Calculated properties

According to PET-OMat-S (machine-learned potential), CrWHfN3 (space group P3m1) (remark: not the ground state) has a C44 of 140.7 GPa, a highest zone-center phonon frequency of the computed cell of 573.2 cm-1, a ν (Hill average) of 0.331, a longitudinal acoustic velocity (polycrystalline average) of 5.521 km s⁻¹, a polycrystalline transverse sound velocity of 2.776 km s⁻¹ and a Debye characteristic temperature from elastic data of 427.2 K.
At the GGA-PBE level, monoclinic TaNbAsP (space group Cm) (+1.5% [010] uniaxial strain) shows a computed energy gap of 0.0 eV.
At the HSE06@PBE level, cubic Lu2Si2O7 (lutetium disilicate) (space group Fd-3m) (+0.5% [110] uniaxial strain) shows a computed energy gap of 7.2 eV. Experimentally, unstrained Lu2Si2O7 (C2/m) has an optical gap of 7.15 eV (10 K, exciton peak in synchrotron VUV luminescence excitation).
At the Tersoff (force field) level, orthorhombic GeSi3 (space group Cmcm) (+4.5% [001] uniaxial strain) shows a volume per atom of 21 A^3/atom.
According to PET-OMat-S (machine-learned potential), orthorhombic WMoO5 (space group Amm2) (remark: without LO-TO splitting) has a maximum zone-center phonon frequency (no LO-TO splitting) of 828 cm-1.
According to LAK, InGaAlN3 (space group P3m1) has a conduction-band effective mass of 0.19 m0.
At the r2SCAN meta-GGA level, trigonal NaFeS2O8 (space group P-3m1) shows a total magnetic moment per atom of 0.0 Bohr magnetons per atom.
At the HSE06 hybrid DFT level, rhombohedral MgZnSn2O6 (space group R3) shows a computed smallest valence-to-conduction band gap at the same k-point of 3.851 eV.
At the GGA-PBE level, trigonal PdAu3Ag (space group P3m1) shows a ΔHf of 0.1 eV atom⁻¹.
According to DFT-LDA, trigonal MoReS3Se (space group P3m1) (remark: doubtful: it includes the strain energy of another functional's geometry) has a ΔHf of -0.7 eV atom⁻¹.
At the r2SCAN meta-GGA level, tetragonal Be3CoO4 (space group I-42m) shows a total magnetic moment per atom of 0.4 Bohr magnetons per atom.
At the GGA-PBE level, PbTiO3 (space group R3m) (-1% uniaxial strain along [0001]) shows a ΔE vs. the undeformed cell of 0.673 meV/atom and a uniaxial stress (tension positive) of -1.620 GPa.